Q: What does GGA-PBEsol give for a two-dimensional structure of NbW2S5Se (+1.5% uniaxial strain along the shortest lattice vector)?
A: The density of states within about 0.2 eV of the Fermi level is 0.339 states/eV per atom.

Q: What does GGA-PBEsol give for alpha-sodium hydroxide (starting from the P21/m structure)?
A: The volume is 10 Å³ per atom.
As measured, NaOH (P21/m) has a volume of 10.98 Å³/atom (diffraction).

Q: What does vdW-DF-C09 give for W2S3Se in P3m1?
A: The volume is 18 Å³ per atom.

Task: estimate the SevenNet-0 (machine-learned potential) result for TiNbCoAl3 in Amm2 (remark: doubtful: it relaxed to a cell whose proportions differ from the given one's by over 8%).
Answer: lowest optical phonon at the zone centre (negative if imaginary) 80.29 cm⁻¹

Task: estimate the GGA-PBEsol result for YIn2AlO6 in R3.
Answer: volume 12 Å³ per atom

Q: What does PBE0@PBE give for GaY2N3 in P3m1?
A: The calculated smallest direct gap is 2.407 eV.

Q: What does SevenNet-0 (machine-learned potential) give for Fe2PtPd in Cmmm?
A: The lowest optical phonon at the zone centre (negative if imaginary) is -45.16 cm⁻¹.

Q: What does GGA-PBE give for Sn3Ge in C2/m (-1.5% uniaxial strain along [100])?
A: The density of states within about 0.2 eV of the Fermi level is 0.433 states/eV per atom.

Q: What does PBE0@PBE give for germania (GeO2) in Cc?
A: The calculated smallest direct gap is 5.792 eV.
Experiment gives GeO2 (rutile, P42/mnm) a band gap of 4.68 eV.

Q: What does GGA-PBE give for CaMgS2 in Fd-3m (remark: doubtful: it includes the strain energy of another functional's geometry)?
A: The energy relative to the R-3m order is 0.051 meV/atom.

Q: What does GGA-PBE give for Hf4Co7Ge6 in Im-3m (+2.4% biaxial strain in the (110) plane, other dimensions held) (remark: doubtful: the average over energy may be far from the value at the Fermi level itself, and can even change the other way)?
A: The density of states within about 0.4 eV of the Fermi level is 0.486 states/eV per atom.

Q: What does r²SCAN give for Sr2HfSnO6 in P4/m?
A: The electron effective mass is 0.47 electron masses.